Simulation summary

According to r2SCAN+D4, monoclinic As1 Cl1 F8 (#15) has an energy of formation of -1.7 eV per atom.
At the DFT (r2SCAN) level, tetragonal Ba1 Ga2 Rh2 (#139) shows a net moment of 0.0 μB per atom.
According to DFT (r2SCAN), orthorhombic B6 Ca1 Co1 Mn1 (#44) has a computed band gap of 0.0 eV.
At the DFT (r2SCAN) level, trigonal As1 O6 Te1 Tl1 (#149) shows an energy of formation of -1.1 eV per atom.
At the hybrid DFT (HSE06) level, rhombohedral As2 Se2 Te1 (#160) shows a computed band gap of 0.9 eV. Measurements on As2 Se2 Te1 (amorphous) find an optical gap of 1.0 eV (298 K, glass; edge at 15% transmission, 0.178 cm thick (absorption about 8 cm-1), optical transmission).
At the PBE0 level, orthorhombic F2 Na1 O2 P1 (#62) shows a computed least direct gap of 7.94 eV, a density of 2.27 g/cm³ and an energy above competing phases of 10 meV/atom.
According to DFT (r2SCAN), tetragonal Hf1 Ir6 Sc1 (#123) has a volume of 15 Å³ per atom.
At the DFT (r2SCAN) level, hexagonal Al3 Hf1 Ta1 Zr2 (#187) shows an energy of formation of -0.4 eV per atom.
At the DFT (r2SCAN) level, tetragonal Ba1 Cu2 Sn2 (#129) shows a net moment of 0.0 μB per atom.
According to r2SCAN+U+rVV10, cubic Cl6 Mn1 Rb2 (#225) has a volume of 26 Å³ per atom. In experiments on it, the volume is 26.45 Å³/atom (diffraction).
According to DFT (r2SCAN), TiF2 (Fm-3m) has a largest atomic moment of 1.46 μB, a magnetisation of 0.00 T and a lead of parallel spins over the best other order of -3 meV per magnetic atom.
According to DFT-PBE, cubic Li3 Zn1 (#225) has a density of 2.18 g/cm³, an energy above competing phases of 5 meV/atom, a cohesive energy of 1.59 eV/atom and a states at Fermi level of 0.46 per eV per atom.